Simulation summary

Within MACE-MPA-0+D3(BJ) (machine-learned potential), monoclinic HfO<sub>2</sub> (P2<sub>1</sub>/c) is found to have a Debye temperature from elastic constants of 438.7 K. In the lab, it shows a Debye temperature of 484 K (polycrystal, from elastic constants, from sonic-resonance elastic moduli).
Within DFT-PBE, Co2VSi (Fm-3m) is found to have a Debye temperature from elastic constants of 531.9 K.